PET-OMat-S (machine-learned potential) gives KNbO3 (space group Amm2) (-1% biaxial strain in the (100) plane) a mean atomic volume of 13.5 Å³ per atom. When unstrained KNbO3 (Amm2) is measured, the volume is 12.94 Å³/atom (diffraction).